Computed values

We ran GGA-PBE on Hf1 N6 Nb5 (P-6m2) and found that its mean density of states in a window of roughly ±0.4 eV centred on E_F is 0.240 states/eV per atom.

We ran GGA-PBEsol on Co7 Mo4 Ti2 (R3m) and found that its ΔH_f is -0.19 eV per atom.

When Al2 Ba1 O6 Ti1 (P4/mmm) is calculated with LDA, the calculated band gap E_g is 0.40 eV.

We ran GGA-PBEsol on C2 N3 Zr5 (R-3m) (biaxially strained by +2.4% in the (0001) plane, cell otherwise fixed) and found that its mean density of states in a window of roughly ±0.2 eV centred on E_F is 0.255 states/eV per atom, its strain energy is 25.45 meV atom⁻¹ and its avg. in-plane stress (+ = tension) is 13.34 GPa.

We ran GGA-PBE on cubic perovskite SrNbO3 ((001) biaxial strain, ε = -1.5%) and found that its calculated density is 5.806 g/cm3, its mean NN distance is 2.173 Å, its distance from strontium to the closest atom in its first coordination shell is 2.825 Å, its maximum distance from Sr to its first-shell neighbors is 2.860 Å and its ε_⊥ (normal to the (001) plane) is 0.974 %.

When BaZnAsF (P4/nmm) is calculated with LDA, the calculated minimum direct energy gap is 0.306 eV.

We ran PBE+D3(BJ) on Mo1 Re3 S5 Se3 (Pm) and found that its calculated density is 8.123 g/cm3, its mean NN distance is 2.417 Å, its a-axis lattice constant is 5.608 Å, its length of lattice vector b is 3.116 Å, its cell length c is 12.30 Å and its lattice parameter β (conventional cell) is 90.35 °.

When Hf1 Pt1 S4 (P2/m) is calculated with optB88-vdW, the average volume per atom is 20.8 A^3/atom.

We ran LDA on wurtzite InP (uniaxial [0001] strain of +2.4%) and found that its strain energy is 5.315 meV atom⁻¹ and its uniaxial stress σ (positive in tension) is 2.849 GPa.

When Au1 Sc1 Zn1 (Cmcm) is calculated with PET-OMat-S (machine-learned potential), the average volume per atom is 18.5 A^3/atom.

When a 2D sheet of Fe1 Te1 is calculated with WC, the maximum local spin moment is 1.903 μB.

When a 2D sheet of S2 Se4 Sn3 (biaxially strained in plane by +0.8%) is calculated with HSE, the calculated band gap E_g is 1.60 eV.

We ran GGA-PBE on Al2AsSb (P3m1) (+4.5% uniaxial strain along [1-100]) and found that its strain energy is 13.99 meV atom⁻¹ and its uniaxial stress σ (positive in tension) is 3.676 GPa.

When a sheet of Zr3Cl4F2 (-1.5% uniaxial strain in its plane, at right angles to a shortest lattice vector) is calculated with PW91, the IP is 4.09 eV.

When N4 Ti2 V1 Zr1 (P2/m) is calculated with GGA-PBEsol, the distance from titanium to the closest atom in its first coordination shell is 2.082 Å and the maximum distance from Ti to its first-shell neighbors is 2.142 Å.

When Al1 Ga1 O3 (R3c) (uniaxial [0001] strain of +1%) is calculated with GGA-PBEsol, the average volume per atom is 9.2 A^3/atom.

When C2 Si1 Ti1 (P3m1) is calculated with SevenNet-0 (machine-learned potential), the Hill shear modulus is 57.39 GPa, the E_VRH is 157.3 GPa, the stiffness matrix element C11 is 306.8 GPa, the stiffness matrix element C12 is 150.2 GPa, the stiffness matrix element C13 is 144.6 GPa and the stiffness matrix element C33 is 329.9 GPa.

We ran LDA on Hg2 S1 Te1 (P3m1) ((0001) biaxial strain, ε = +2%) and found that its calculated band gap E_g is 0.00 eV.

When Hf2 Nb1 O8 Ti1 (P2) is calculated with r²SCAN (remark: doubtful: the average over energy may be far from the value at the Fermi level itself, and can even change the other way), the mean density of states in a window of roughly ±0.4 eV centred on E_F is 0.230 states/eV per atom and the spin polarisation of the electronic states near the Fermi level is 81.35 %.

When a 2D sheet of Ge1 S1 Se1 (at the lattice parameters of SnSSe) is calculated with PBE+SOC, the IP is 6.22 eV.

We ran PET-OMat-S (machine-learned potential) on C1 Ge1 Si2 (P3m1) (uniaxial [0001] strain of -2.4%) and found that its lowest optical-branch frequency at the BZ center (negative for an imaginary mode) is 116.3 1/cm.

We ran SevenNet-l3i5 (machine-learned potential) on Al1 Co2 Mo1 (Fm-3m) (uniaxial [001] strain of -1.5%) and found that its average volume per atom is 12.7 A^3/atom.

In experiments on WSe2 (2H, P63/mmc) at ambient pressure, a = 3.286 Å. In experiments on WSe2 (hexagonal, P63/mmc) at ambient pressure, the density is 9 g/cm³. We ran PBE+D3(BJ) on 2H-WSe2 (6 GPa) and found that its a-axis lattice constant is 3.222 Å, its cell length c is 12.21 Å, its calculated density is 10.34 g/cm3, its mean NN distance is 2.516 Å, its distance from tungsten to the closest atom in its first coordination shell is 2.516 Å and its maximum distance from W to its first-shell neighbors is 2.516 Å.

In experiments on KNbO3 (R3m) at ambient pressure, the highest zone-centre phonon is 600 cm⁻¹ (A1(TO) frequency). We ran GGA-PBEsol on rhombohedral KNbO3 (R3m) (6 GPa) (remark: without LO-TO splitting) and found that its maximum zone-center phonon frequency (no LO-TO splitting) is 570 1/cm.

In the lab, Hf1 Si2 (Cmcm) shows a volume of 16.23 Å³/atom (diffraction). When Hf1 Si2 (Fddd) is calculated with PET-MAD-S 1.6 (machine-learned potential), the average volume per atom is 16.0 A^3/atom.

We ran r²SCAN on B4 Os1 Ru1 (Pmm2) ((001) biaxial strain, ε = +2%) and found that its average volume per atom is 9.3 A^3/atom.

When Ta2TiVC4 (P2/m) (-2% biaxial strain in the (010) plane) is calculated with GGA-PBEsol, the mean density of states in a window of roughly ±0.2 eV centred on E_F is 0.397 states/eV per atom, the strain energy is 18.23 meV atom⁻¹ and the avg. in-plane stress (+ = tension) is -14.20 GPa.

We ran GGA-PBE on Mo6 Pt1 Si1 (Pm-3) (remark: doubtful: it includes the strain energy of another functional's geometry) and found that its ΔH_f is -0.21 eV per atom.

We ran HSE06@PBE on Na3 S3 Sb1 Se1 (R3m) ((0001) biaxial strain, ε = -0.75%) and found that its calculated band gap E_g is 2.81 eV.

When Br2 Pd1 (C2/c) ([001]–[010] shear strain: +2.4%) is calculated with LDA (remark: doubtful: the gap is so narrow that the bands may be inverted), the directional harmonic mean hole mass ⟨1/m_h*⟩⁻¹ is 1.109 m_e.

We ran PET-MAD-S 1.6+D3(BJ) (machine-learned potential) on Al1 B1 N1 P1 (P3m1) and found that its ΔH_f is -0.88 eV per atom.

When S1 Se7 Sn4 (C2) is calculated with TPSS, the calculated band gap E_g is 1.54 eV.